r2SCAN+rVV10 run on Sc2Ge2Te5 (space group P-3m1) finished: volume = 28.6 Å³ per atom
PBE+U run on Ag6CrO5 (space group Cmcm) finished: energy of formation = -0.59 eV per atom
r2SCAN+D3(BJ) run on Na3SbAs2Br2 (space group Fmm2) (remark: doubtful) finished: density of states within about 0.2 eV of the Fermi level = 0.312 states/eV per atom
GGA-PBE run on LuNiC2 (space group Amm2) finished: density = 9.169 g/cm³, mean distance to the nearest neighbour = 1.817 Å, lattice constant a = 3.481 Å, lattice constant b = 4.496 Å, lattice constant c = 5.964 Å, mean distance from the Ni site to its 4 nearest neighbours = 1.952 Å [measured: a = 3.447, b = 4.473, c = 5.979 Å (orthorhombic CeNiC2-type, Amm2 setting, powder XRD, on the paper's own axes)]
GGA-PBE run on Ag3Li3Sn2 (space group Pmm2), fixed Ag3Zn3Sn2 cell finished: mean distance to the nearest neighbour = 2.838 Å, mean distance from the Li site to its 10 nearest neighbours = 2.970 Å
rSCAN run on Au2In (space group P6_3/mmc), at 2.5 GPa finished: density of states within about 0.2 eV of the Fermi level = 0.254 states/eV per atom
DFT-LDA run on cubic K2TeCl6 (space group Fm-3m), at 2 GPa finished: mean electron mass = 0.37 electron masses
revPBE run on Na2ZnGe (space group Cmcm), +3.6% shear strain between [010] and [100] finished: energy relative to the unstrained cell = 0.999 meV/atom, shear stress = 0.354 GPa